| compound | symmetry | case | experiment | functional | remark | result |
|---|---|---|---|---|---|---|
| BaRu2BiP | I4mm | - | - | hybrid DFT (HSE06) | - | theoretical band gap E$_g$ 0.00 eV |
| Fe$_2$MnPd$_5$Pt$_2$ | No. 99 | - | - | DFT (PBEsol) | - | net magnetization 1.17 Bohr magnetons per atom |
| Cu$_5$Rh | No. 38 | - | - | DFT (PBEsol) | - | volume per atom 12.0 Å³ per atom |
| CuS$_2$Y | No. 115 | - | - | WC | - | median photon energy hν for optical transitions 4.249 eV |
| Ti2Co3Ga | R-3m | - | - | DFT (PBEsol) | - | density of electronic states g(E) within roughly 0.2 eV on either side of the Fermi level 0.962 states/eV per atom; VRH shear modulus G 101.9 GPa; modulus of elasticity (Hill average) 262.1 GPa; C11 360.9 GPa; C12 112.5 GPa; C13 132.2 GPa |
| BeCu$_2$GeS$_4$ | No. 82 | - | - | SOGGA | - | volume per atom 16.6 Å³ per atom |
| C$_{18}$H$_4$F$_4$N$_4$S$_4$ | No. 2 | - | volume 12.15 Å³/atom (93 K, diffraction) | r2SCAN+rVV10 | - | volume per atom 11.8 Å³ per atom |
| BiCu$_3$InSn$_3$ | No. 25 | - | - | DFT (r2SCAN) | - | volume per atom 22.8 Å³ per atom |
| LaN$_2$Zr | No. 166 | ε$_{biax}$ = +2.25% in the (0001) plane | - | hybrid DFT (HSE06) | - | density of electronic states g(E) within roughly 0.2 eV on either side of the Fermi level 0.220 states/eV per atom; ⟨v$_F$⟩ 8.897 10⁵ m/s |
| HgMg$_3$Se$_3$Te | No. 44 | - | - | PBEsol+D3(BJ) | - | electron band mass 0.14 m₀ |
| AgCa$_2$CuF$_2$S$_2$ | No. 115 | - | - | DFT (PBEsol) | doubtful | hole effective mass (harmonic mean over directions) 0.845 m₀ |
| BaMn$_4$P$_4$Y | No. 123 | P = 1.5 GPa | - | DFT (r2SCAN) | doubtful | volume per atom 16.4 Å³ per atom |
| BaO$_5$PdSr$_2$ | No. 71 | - | - | PET-MAD-S 1.6 (machine-learned potential) | without LO-TO splitting | highest Γ-point phonon frequency 617 cm^-1 |
| Al$_2$As$_7$B$_3$Ga$_2$ | No. 160 | P = 10 GPa | - | DFT (r2SCAN) | - | theoretical band gap E$_g$ 0.48 eV |
| Ba2TiSnO6 | P4/mmm | - | - | DFT (PBEsol) | - | ΔH$_f$ -2.76 eV per atom |
| CuPd$_7$ | No. 225 | - | - | SevenNet-0 (machine-learned potential) | - | volume per atom 15.1 Å³ per atom |